How well do first-principles methods describe C4H4CuO6 (P21212)?

Volume. Calculations give 8.57 Å³/atom with r²SCAN+rVV10. Experiment gives 8.75 Å³/atom (200 K, diffraction).